At the HSEsol level, monoclinic sodium antimony disulfide (C2/c, no. 15) shows a computed smallest direct gap of 1.547 eV. In the lab, NaSbS2 (alloy, Fm-3m) shows a smallest direct gap of 2.0 eV (film, optical absorption).